In6AlAs6Bi [R3m] by r²SCAN → volume 29.0 Å³/atom
GeSi4 [I-4m2] by SCAN → volume 20.5 Å³/atom
IrLi2Sb [F-43m] by HSEsol → volume 14.5 Å³/atom
Si4GeSn3 [P2] by HSE12s → volume 25.4 Å³/atom
SnNiIn [F-43m] by WC → volume 19.3 Å³/atom
InSrNaF6 [P312], pressurized to 7.5 GPa by LDA → volume 13.4 Å³/atom
wurtzite ZnSe [P63mc] by BLYP → volume 25.1 Å³/atom; vs lab value: volume = 22.39 Å³/atom (diffraction)
Mg2RuPtCu4 [I4/mmm] by MS-B86bl → volume 13.5 Å³/atom
BSF [P21/m] by vdW-DF3-opt1 → volume 14.7 Å³/atom
IrLiS2 [R-3m] by vdW-DF-cx → volume 16.0 Å³/atom
Ag2ZrCl6 [R-3], +1% biaxial strain in the (0001) plane by HSE06+D3(BJ) → volume 24.2 Å³/atom
PtV [P4/mmm] by MACE-MPA-0 (machine-learned potential) → volume 14.3 Å³/atom; vs lab value: volume = 14.08 Å³/atom (diffraction)